Computed values

With DFT-PBEsol, we obtain for cubic KBaSb (space group F-43m) an atomic volume of 44.8 Å³ per atom.

With MACE-MPA-0 (machine-learned potential), we obtain for cubic CsVN2 (space group Fd-3m) an atomic volume of 18.5 Å³ per atom.

With rev-vdW-DF2, we obtain for orthorhombic Nb9TeSe5 (space group Fmm2) an atomic volume of 20.0 Å³ per atom.

With DFT-PBEsol, we obtain for rhombohedral Hf5N4 (space group R-3m) an atomic volume of 12.6 Å³ per atom.

With DFT (r2SCAN), we obtain for monoclinic ordered Ga0.75Al0.25N (space group Cm) an atomic volume of 11.2 Å³ per atom.

Calculations on Mg2MnI6 (space group P-31m) with rVV10 yield an atomic volume of 34.3 Å³ per atom.

Calculations on orthorhombic ScFeCo2Sb2 (space group Pmn21) with DFT (r2SCAN) yield an atomic volume of 17.3 Å³ per atom.

Experimentally, Cs2CeCl6 (P-3m1) has a volume of 32.48 Å³/atom (diffraction). With DFT (r2SCAN), we obtain for trigonal Cs2CeCl6 (space group P-3m1) an atomic volume of 33.3 Å³ per atom.

With DFT (LDA), we obtain for monoclinic InSbS (space group C2/m) an atomic volume of 27.6 Å³ per atom.

Calculations on orthorhombic TaMoWReSe8 (space group Pmm2) with rVV10 yield an atomic volume of 21.4 Å³ per atom.

Calculations on orthorhombic La2YSbP (space group Pmc21) with DFT (r2SCAN) yield an atomic volume of 28.8 Å³ per atom.

Measurements on AgAlS2 (I-42d) find a volume of 20.80 Å³/atom (diffraction). With hybrid DFT (HSE06), we obtain for chalcopyrite AgAlS2 (space group I-42d) an atomic volume of 21.3 Å³ per atom.